DFT results

Within PBEsol+U, CuCrS₂ (space group R3m) is found to have a largest on-site spin moment of 3.114 Bohr magnetons. Measurements on it find an ordered moment of 2.37 μB (for Cr, by neutron diffraction).

Within GGA-PBE, a (0001)-oriented Fe₃Ni₂ surface (space group R3̄m) (slab thickness = 8.1 Å) is found to have a net magnetization of 1.96 Bohr magnetons per atom.

Within GGA-PBEsol, a (001) film of CdO (about 12 Å thick, with Cu for the outermost Cd) is found to have a work function φ of 5.97 eV.

Within PBE+D3(BJ), iodine at the sulfur position (next to 3 Mo) in MoVS₄ (space group P6̄m2) (substitution level 1/16) is found to have a density of states within about 0.4 eV of the Fermi energy of 0.359 states/eV per atom, a degree of spin polarisation around EF of -11.04 %, a net spin magnetization integrated over the cell of 1.134 Bohr magnetons and a largest on-site spin moment of 0.265 Bohr magnetons.

Within SevenNet-l3i5 (machine-learned potential), the (11-20) surface of Li4AgCuSb2 (space group R3m) (4.6 Å film) is found to have a surface energy σ of 0.38 J/m2.

Within GGA-PBE, substitutional niobium in hcp In (space group P6₃/mmc) (substitution level 1/36) is found to have an a-axis lattice constant of 3.376 Å, a unit-cell parameter c of 5.457 Å, an average bond length at the dopant site (12 nearest neighbors) of 3.218 Å and a relative change in volume per atom of -2.565 %.

Within GGA-PBEsol, a (100)-oriented HfVB₂ surface (space group Pmn2₁) (slab thickness = 9.2 Å) is found to have a surface energy σ of 3.41 J/m2.

Se substituting for Sb in Al4SbAs3 (space group P-43m) (1 in 4) was studied in LDA (remark: doubtful), where its net spin magnetization integrated over the cell equals 0.000 Bohr magnetons and its largest on-site spin moment equals 0.000 Bohr magnetons.

Nb₂O₅ (space group Cmmm) was studied in r²SCAN, where its volume per atom equals 13.8 A^3/atom. When Nb2O5 (C2/c) is measured, the volume is 11.91 Å³/atom (diffraction).

a (111)-oriented L12 AlFe₃ surface (slab thickness = 4.2 Å) was studied in r2SCAN+rVV10 (remark: doubtful: it includes the strain energy of another functional's geometry), where its surface energy σ equals 2.38 J/m2.

Within PBE0@PBE, a neutral sulfur monovacancy (site 2 of 4) in ordered W₀.₇₅Mo₀.₂₅S₂ (space group P6̄m2) (48 atoms/cell) is found to have a computed widest band gap in the vicinity of the Fermi level of 1.582 eV and a computed electronic gap between occupied and empty levels of 1.582 eV. As measured, W0.75Mo0.25S2 (alloy, P63/mmc) has a band gap of 2.27 eV (1 layer, 300 K, scanning tunnelling spectroscopy).

Within HSE06@PBE, a (010)-oriented monoclinic NaOH surface (space group P2₁/m) (slab thickness = 5.1 Å) is found to have an ionization potential (IP) of 5.63 eV.